Simulation summary

| Crystal | Symmetry | System | Functional | Remark | Result | expt. |
|---|---|---|---|---|---|---|
| BiCa₂O₆Ta | I4/m | - | r2SCAN | - | directional harmonic mean hole mass ⟨1/mh*⟩⁻¹ 0.466 m₀ | - |
| S₄SnZr | - | nanosheet, constrained to the TiSnS₄ lattice | HSE06 | doubtful: the step to a band edge, which was taken from another method's bands, may not hold here | ionization potential (IP) 6.8 eV | - |
| zincblende GeSi | - | - | PW91 | doubtful: it includes the strain energy of another functional's geometry | E_form 0.0 eV per atom | - |
| AlB₅N₆ | R32 | (0001) in-plane biaxial strain of -1% | PBE0@PBE | - | calculated Eg (direct) 6.006 eV | - |
| InAl5 | C2/m | - | PBE+D3(BJ)+SOC | - | DOS near EF (about ±0.2 eV) 0.413 states/eV per atom | - |
| hexagonal diamond Si | P63/mmc | +1.6% uniaxial strain along [0001] | PBEsol | - | directional harmonic mean hole mass ⟨1/mh*⟩⁻¹ 0.261 m₀; strain energy 3.113 meV/atom; stress along the uniaxial loading direction (positive for tension) 3.109 GPa | unstrained Si (phase not stated): hole mass 0.16 m_e (lowest hole mass) |
| BaCaTi2O6 | Fm-3m | - | PBEsol | - | effective mass of electrons 0.55 m₀ | - |
| BaO₆Sb₂ | P3̄1m | under biaxial strain of +2.4% in the (0001) plane, other dimensions fixed | r2SCAN | without LO-TO splitting | highest phonon wavenumber at q = 0 (without LO–TO splitting) 639 cm^-1 | - |
| TiTaC2 | C2/m | +1.5% uniaxial strain along [001] | PBEsol | - | calculated band gap 0.0 eV | - |
| Co₂NiTi | P4/mmm | constrained to the FeCo₂Ni lattice | optB88-vdW | - | magnetization M 0.3 Bohr magnetons per atom | - |
| Ga₂InN₄Y | R3m | - | optB88-vdW | - | effective mass of electrons 0.25 m₀ | - |
| ideal beta-cristobalite GeO2 | Fd-3m | - | PBE | - | shear modulus (VRH average) 31.40 GPa; isotropic Young's modulus in the Voigt–Reuss–Hill (VRH) scheme 85.93 GPa; c11 130.4 GPa; c12 98.10 GPa; c44 48.85 GPa | GeO2 (amorphous): Young's modulus 43 GPa; GeO2 (tetragonal, P42/mnm): shear modulus 150 GPa (isotropic average) |
| BaBiLi | P6̄m2 | - | rSCAN | - | directional harmonic mean hole mass ⟨1/mh*⟩⁻¹ 0.138 m₀ | - |
| Al₂CoNi | P4/mmm | - | PBEsol | - | average volume per atom 11 Å³ per atom | - |
| HfTi2Ni3Sn3 | Imm2 | - | PBE | doubtful | effective mass of electrons 0.68 m₀ | - |
| IrRh2Co3 | Cm | - | PBEsol | - | E_form 0.0 eV per atom | - |
| CaRh2 | Fd-3m | at 5 GPa | PBE | - | average volume per atom 17 Å³ per atom | - |
| Co₅Mn₂Pt | P4/mmm | - | PET-OMat-S (machine-learned potential) | - | E_form 0.0 eV per atom | - |
| Ba2PbTiO6 | P4/mmm | at 8 GPa | PBEsol | - | a-axis length 4.077 Å; unit-cell parameter c 8.095 Å; density 7.724 g/cm^3; mean NN distance 2.144 Å; mean Pb-site bond distance (CN = 6) 2.080 Å | - |
| CrS₄W | P6̄m2 | - | rev-vdW-DF2 | - | calculated band gap 0.2 eV | - |
| Ca₂FeO₆Re | P2₁/c | - | r2SCAN | - | maximum site-projected spin moment 3.850 μB | ordered moment 4 μB (monoclinic double perovskite, low-temperature phase 1, for Fe, 2 K, neutron powder diffraction) |
| Nb₂O₅ | Cmmm | - | LDA | - | calculated band gap 1.5 eV | Nb2O5 (phase not stated): band gap 3.4 eV (approximate) |
| tetrataenite (FeNi) | - | - | PBEsol | - | E_form -0.1 eV per atom | - |
| CoRh | P6̄m2 | (0001) in-plane biaxial strain of -1% | PBE | - | DOS near EF (about ±0.2 eV) 1.048 states/eV per atom; mean carrier speed at the Fermi energy 3.741 10⁵ m/s; spin polarisation in the vicinity of the Fermi level -27.74 %; maximum site-projected spin moment 2.003 μB; strain energy 4.212 meV/atom; average in-plane stress (tensile positive) -4.888 GPa | - |
| antifluorite Li2S | Fm-3m | - | PBE+D3 | - | lowest zone-center optical phonon frequency (negative if imaginary) 353.0 cm^-1 | - |
| MoSTe | R3m | -1.2% biaxial strain in the (0001) plane | PBE+D3(BJ) | - | average volume per atom 20 Å³ per atom | - |
| AsB₄InSb₄ | R3m | - | PBE | - | density 5.732 g/cm^3; mean NN distance 2.296 Å; a-axis length 3.588 Å; unit-cell parameter c 56.12 Å; mean B-site bond distance (CN = 4) 2.226 Å | - |
| IrO2 | P42/mnm | +1% uniaxial strain along [001] | PBE | - | DOS near EF (about ±0.2 eV) 0.519 states/eV per atom; strain energy 1.644 meV/atom; stress along the uniaxial loading direction (positive for tension) 4.919 GPa | - |
| In₄S₃Te₃ | C2/m | (100) in-plane biaxial strain of -2% | LDA | - | DOS near EF (about ±0.2 eV) 0.155 states/eV per atom | - |
| MgPb₂Se₂Te | P3̄m1 | +2.4% [0001] uniaxial strain | PET-MAD-S 1.6 (machine-learned potential) | without LO-TO splitting | highest phonon wavenumber at q = 0 (without LO–TO splitting) 220 cm^-1 | - |
| InNi₆Sn | P4/mmm | - | MACE-MPA-0 (machine-learned potential) | without LO-TO splitting | highest phonon wavenumber at q = 0 (without LO–TO splitting) 236 cm^-1 | - |
| C40 VSi2 | P6222 | - | PBEsol | - | a-axis length 4.526 Å; unit-cell parameter c 6.319 Å; density 4.760 g/cm^3; mean NN distance 2.472 Å; d_min(V–first shell) 2.486 Å; maximum distance from V to its first-shell neighbors 2.640 Å | a = 4.562 Å (hexagonal), density 4.7 g/cm³ (hexagonal) |